DFT results

A $\mathrm{Tl_{Mg}}$ center in K$_2$MgZnF$_6$ (Fm$\bar{3}$m) (14.3% Tl) was studied in WC, where its total magnetic moment per cell equals 1 μB and its max. atomic spin moment m$_s$ equals 0.373 μB. Within r²SCAN, rutile IrO$_2$ is found to have an atomic volume of 10.6 Å^3/atom. Measurements on IrO2 (P42/mnm) find a volume of 10.68 Å³/atom (diffraction). Within PBEsol, Al$_2$O$_3$(11$\bar{2}$0) (R$\bar{3}$) (4.8 Å film) is found to have a specific surface energy of 1.63 J/m2. Measurements on Al2O3 (phase not stated) find a mean surface energy of 0.905 J/m² (face). Within r2SCAN+D3(BJ), an ultrathin sheet of WMoS$_2$Te$_2$ (Cm) (2 layers) is found to have a mean NN distance of 2.513 angstrom, a z$_{max}$ − z$_{min}$ of the atomic positions of 10.06 angstrom and a mean spacing of neighbouring layers of 6.699 angstrom. A $\mathrm{P_{S}}$ center (next to 3 Cd and 1 Zn) in Cd$_2$Zn$_2$S$_3$Se (P3m1) (8.33% P) was studied in AM05 (remark: doubtful: the moment doesn't fit the electron count, so bands are partly filled on this k-mesh), where its total magnetic moment per cell equals 0.556 μB and its max. atomic spin moment m$_s$ equals 0.219 μB. MgGeN$_2$(11$\bar{2}$0) (P3m1) (9.6 Å film) was studied in HSE06@PBE, where its electron affinity equals 3.65 eV. A thin (001)-oriented layer of KI (about 10 Å thick, with Cs for the outermost K) was studied in PBE+D3, where its electron affinity equals 0.74 eV. Within SCAN, B$_6$P(10$\bar{1}$1) (R$\bar{3}$m) (9.5 Å film) (remark: doubtful: it includes the strain energy of another functional's geometry) is found to have a specific surface energy of 3.59 J/m2. Within PET-MAD-S 1.6 (machine-learned potential), an ultrathin sheet of HfZrS$_3$Te (Cm) (1 layer) (remark: doubtful: it includes the strain energy of another functional's geometry) is found to have a formation energy of -1.61 eV per atom. A free-standing 2D crystal of Bi2Sb2SeSTe4 was studied in LAK (remark: doubtful), where its ionization potential (IP) equals 6.07 eV. Within PBEsol, PtSeTe (P3m1) is found to have an atomic volume of 21.9 Å^3/atom. HfZrV$_2$Te$_8$ (P2/m) was studied in PET-OMat-S (machine-learned potential) (remark: doubtful: it includes the strain energy of another functional's geometry), where its formation energy equals -0.54 eV per atom. NiZnSn$_2$(10$\bar{1}$0) (P$\bar{3}$m1) (3.7 Å film) was studied in PBE, where its calculated band gap equals 0.00 eV. Mg substituting for In in InGaAsSb (R3m) (1 in 7) was studied in PBE (remark: doubtful), where its density of states within about 0.4 eV of the Fermi energy equals 0.156 states/eV per atom. A neutral $\mathrm{v_{Se}}$ center (site 1 of 3) in Ga$_4$Se$_3$S (P3m1) (32-atom cell, from the pure elements) was studied in PET-OMat-S+D3(BJ) (machine-learned potential), where its formation energy equals 2.76 eV. AgAl(11$\bar{2}$0) (P$\bar{6}$m2) (7.4 Å film) was studied in PBE, where its specific surface energy equals 0.82 J/m2. MgZnSnSiO$_6$ (R3) was studied in rigid-ion Morse (force field), where its K$_0$ equals 154 GPa. Within PBE, half-Heusler CePdBi is found to have a net spin moment of 0.33 Bohr magnetons per atom. A thin (10$\bar{1}$0)-oriented layer of TaN (about 8 Å thick, with W for the outermost Ta) was studied in PBEsol, where its workfunction equals 4.59 eV. CoPtAl$_2$(110) (P4/mmm) (4.2 Å film) was studied in r²SCAN, where its density of states within about 0.2 eV of the Fermi energy equals 0.508 states/eV per atom, its spin polarization near E$_F$ equals -13.53 % and its max. atomic spin moment m$_s$ equals 1.420 μB. Lu2Sc3N5 (Immm) was studied in PET-OMAD-S+D3(BJ) (machine-learned potential), where its isotropic shear modulus μ (Hill approximation) equals 165.2 GPa and its VRH Young's modulus equals 389.1 GPa. monoclinic TiO(100) (5.3 Å film) was studied in rev-vdW-DF2 (remark: doubtful: it includes the strain energy of another functional's geometry), where its specific surface energy equals 2.59 J/m2. Within rVV10, tetradymite-type Sb$_2$SeTe$_2$ is found to have a calculated band gap of 0.00 eV. Experimentally, it has a band gap of 0.34 eV (296 K, optical transmission). A neutral $\mathrm{v_{O}}$ center (next to 3 La and 1 Y) in La$_2$YLuO$_6$ (P3m1) (30-atom cell) was studied in PBEsol, where its calculated largest spacing between adjacent energy levels near the Fermi level equals 3.029 eV and its calculated energy gap between occupied and unoccupied states equals 0.546 eV.